According to r2SCAN + spin-orbit coupling, C7H6BNO2 in P2_1/c has a valence-band spin splitting Δv of 0.00 meV, a valence-band linear Rashba/Dresselhaus spin-splitting coefficient of 0.00 eV Å, a spin-splitting energy ΔE (CB) of 0.00 meV and a conduction-band spin-splitting constant α of 0.00 eV Å.
According to DFT-r2SCAN, SrMgNi in Immm has a shortest Ni–Ni bond length of 2.23 angstrom, a Mg–Ni nearest-neighbor distance of 2.72 angstrom and a Sr–Ni nearest-neighbor distance of 3.09 angstrom.
At the DFT-r2SCAN level, In2Fe3La12 in I4/mmm shows a number of electrons in occupied 5s states per In atom of 1.2, an EF-referenced center of mass of the occupied In 5s partial DOS of -5.37 eV, a number of electrons in occupied 5p states per In atom of 2.3 and an EF-referenced center of mass of the occupied In 5p partial DOS of -1.29 eV.
At the r2SCAN+rVV10 level, CeOI2 in R3m shows a mean net atomic charge of Ce from Bader analysis of 2.10 e, a mean net atomic charge of O from Bader analysis of -1.19 e and a mean net atomic charge of I from Bader analysis of -0.46 e.
According to DFT-r2SCAN, Cr5B2P in I4/mcm has a Bader volume averaged over Cr sites of 9.5 Å³, a Bader volume averaged over B sites of 8.9 Å³ and a Bader volume averaged over P sites of 15.1 Å³.
At the DFT-r2SCAN level, PdBaO2 in P4/mmm shows a Pd–O nearest-neighbor distance of 2.05 angstrom and a Ba–O nearest-neighbor distance of 2.79 angstrom.
At the DFT-r2SCAN level, Y2Pt4ZnAl3 in P-4m2 shows an absorptive part of the interband relative permittivity at 0.5 eV of 80, an absorptive part of the interband relative permittivity at 0.75 eV of 54, an absorptive part of the interband relative permittivity at 1 eV of 38, an absorptive part of the interband relative permittivity at 1.25 eV of 24, an absorptive part of the interband relative permittivity at 1.5 eV of 23 and an absorptive part of the interband relative permittivity at 2 eV of 13.
According to DFT-HSE06, AuBa2S in Pmmn has a calculated band gap Eg of 0.0 eV.
According to r2SCAN+rVV10, Sr5C4S in Cm has a formation energy per atom of -0.6 eV atom⁻¹.
At the r2SCAN+rVV10 level, B2O3 in C2/m shows a volume per atom of 9 Å3/atom. Experimentally, B2O3 (P3121) has a volume of 9.05 Å³/atom (diffraction).
According to DFT-r2SCAN, AgFe13Pr6 in I4/mcm has a Bader volume averaged over Pr sites of 25.8 Å³, a Bader volume averaged over Fe sites of 15.0 Å³ and a Bader volume averaged over Ag sites of 34.5 Å³.
At the DFT-r2SCAN level, Hf10Si7 in P-31m shows a formation energy per atom of -0.8 eV atom⁻¹.